Simulation summary

## Bi4AsO4I (C2/m)
DFT-PBEsol results
bulk elastic modulus: 63 GPa

## InAlPSb (Pmm2), on the lattice of InGaPSb
DFT-PBEsol results
bulk elastic modulus: 61 GPa

## rock-salt InP (Fm-3m)
PBE+D3(BJ) results
bulk elastic modulus: 84 GPa
expt.: bulk modulus 130 GPa (6-coordinate, high-pressure phase)

## TaCo2Ni (Pmm2)
PET-OMat-S (machine-learned potential) results
bulk elastic modulus: 188 GPa

## diamond cubic Si (Fd-3m)
DFT-PBEsol results
bulk elastic modulus: 94 GPa
expt.: bulk modulus 98 GPa (isothermal)

## WMo2CrN4 (P3m1)
PET-OMat-S (machine-learned potential) results
bulk elastic modulus: 295 GPa

## AuAsO2 (R-3m)
PET-OMat-S (machine-learned potential) results
bulk elastic modulus: 104 GPa

## Cs4F2ICl (P4/mbm)
SevenNet-l3i5 (machine-learned potential) results
bulk elastic modulus: 12 GPa

## B2 NiAl (Pm-3m)
DFT-PBEsol results
bulk elastic modulus: 174 GPa
expt.: bulk modulus 166 GPa

## Al3PAs2 (Cmc21)
GFN1-xTB (tight binding) results
bulk elastic modulus: 68 GPa

## Al3N2P (P3m1)
DFT-PBE results
bulk elastic modulus: 124 GPa

## rocksalt HfN (Fm-3m)
MACE-MPA-0 (machine-learned potential) results
bulk elastic modulus: 283 GPa
expt.: bulk modulus 306 GPa (rock salt)

## Sn2Pb3Ge5 (I-4m2)
DFT-PBE results
bulk elastic modulus: 39 GPa

## ordered ZnS0.5Se0.25Te0.25 (P3m1)
PET-OMat-S (machine-learned potential) results
bulk elastic modulus: 56 GPa

## Fe2Co3Pt7Mn2 (P4mm)
SevenNet-0 (machine-learned potential) results
bulk elastic modulus: 85 GPa

## InGaAl2S6 (Pm)
MACE-MPA-0 (machine-learned potential) results
bulk elastic modulus: 29 GPa

## rocksalt NbC (Fm-3m)
DFT-PBE results
bulk elastic modulus: 301 GPa
expt.: bulk modulus 281 GPa (powder, synchrotron X-ray diffraction in a diamond anvil cell to 38 GPa)

## In2Ga3AlP6 (P3m1)
GFN1-xTB (tight binding) results
bulk elastic modulus: 71 GPa

## PtAl7 (Pmmm)
EAM (force field) results
bulk elastic modulus: 85 GPa

## Cd3F2Br4 (I4/mmm)
DFT-r2SCAN results
bulk elastic modulus: 31 GPa

## MnRu2CoGe2 (P3m1)
SevenNet-l3i5 (machine-learned potential) results
bulk elastic modulus: 199 GPa

## ZrWGeSi3 (Amm2)
PET-OMAD-S (machine-learned potential) results
bulk elastic modulus: 161 GPa

## KTaS3 (R3m)
PET-OMAD-S (machine-learned potential) results
remark: doubtful
bulk elastic modulus: 86 GPa

## BaSrTiNbO6 (F-43m)
SevenNet-0 (machine-learned potential) results
bulk elastic modulus: 158 GPa

## Co5PdNi (Cm)
MACE-MPA-0 (machine-learned potential) results
bulk elastic modulus: 193 GPa

## RuSi2 (Fm-3m), on the lattice of NiSi2
PET-OMat-S (machine-learned potential) results
bulk elastic modulus: 281 GPa

## hexagonal GaTe (P6_3/mmc)
DFT (LDA) results
bulk elastic modulus: 25 GPa
expt.: GaTe (C2/m): bulk modulus 36.1 GPa (high-pressure diffraction)

## Pt2PdCoSi4 (Pm)
PET-OMat-S (machine-learned potential) results
bulk elastic modulus: 171 GPa

## SnWTe4 (P2/m)
rev-vdW-DF2 results
bulk elastic modulus: 34 GPa

## Ge2SnSiO8 (Immm)
MACE-MPA-0 (machine-learned potential) results
bulk elastic modulus: 208 GPa

## InNbS4 (R-3m)
DFT (LDA) results
bulk elastic modulus: 90 GPa

## In2GaBAs4 (Pm)
SevenNet-0 (machine-learned potential) results
bulk elastic modulus: 54 GPa